HSE06+BSE predicts that C4H6N4O3Se2 (P-1) has a binding energy E_bind of the lowest momentum-direct exciton of 1.595 eV, a first bright exciton energy EX of 3.301 eV and a RI at 589 nm (incl. excitons) of 1.987.
rMS-RPBEl predicts that fcc Ir (Fm-3m) has a V/N of 14.0 Å3/atom. In the lab, it shows a volume of 14.15 Å³/atom (diffraction).